Calculated properties

* K3TaTe4 (I-43m): DFT (PBE) volume 40.5 Å³ per atom
* Li2S3U (C2/m): r2SCAN meta-GGA volume 20.1 Å³ per atom
* Ni2Sb2ZnZr (P-4m2): DFT (PBE) volume 18.7 Å³ per atom
* AlMn2Si (I4/mmm): r2SCAN meta-GGA volume 12.9 Å³ per atom
* Br3Rb (I4/mcm): r2SCAN meta-GGA volume 37.9 Å³ per atom
* LuRu2Si2 (I4/mmm): DFT (PBE) volume 16.4 Å³ per atom [experimental value: volume 16.11 Å³/atom (diffraction)]
* F6NiRh (R-3): r2SCAN meta-GGA volume 11.8 Å³ per atom
* N2PoTh2 (I4/mmm): r2SCAN+rVV10 volume 22.5 Å³ per atom
* Mn2O6W (P-31c): r2SCAN+rVV10 volume 10.6 Å³ per atom
* CaFNa3O8S2 (Fmm2): HSE06 hybrid DFT volume 13.4 Å³ per atom
* F18Fe5Li3V (P321): r2SCAN+U volume 11.4 Å³ per atom
* KNi3P2 (C2/m): r2SCAN meta-GGA volume 16.3 Å³ per atom
* Ni2SbSc2 (P4/mbm): r2SCAN meta-GGA volume 16.8 Å³ per atom
* InLiTe4Zn2 (I-42m): r2SCAN meta-GGA volume 30.7 Å³ per atom
* MnO2Te2U2 (P-4m2): r2SCAN meta-GGA volume 22.6 Å³ per atom
* Fe5Li3O12 (R3): r2SCAN meta-GGA volume 9.1 Å³ per atom